According to r²SCAN+D4, Ga2BP3 [Imm2] (ε_biax = +3% in the (001) plane) has a volume of 18 Å³ per atom.
At the PBE level, tetragonal palladium(II) oxide [P4_2/mmc] shows a volume of 13 Å³ per atom. Measurements on PdO (P42/mmc) find a volume of 12.23 Å³/atom (diffraction).